How well do first-principles methods describe La11Mn3C18 (R-3)?

### Volume
| source | value | notes |
|---|---|---|
| r2SCAN meta-GGA | 16.7 Å³/atom | calculated |
| expt. | 16.83 Å³/atom | 295 K, diffraction |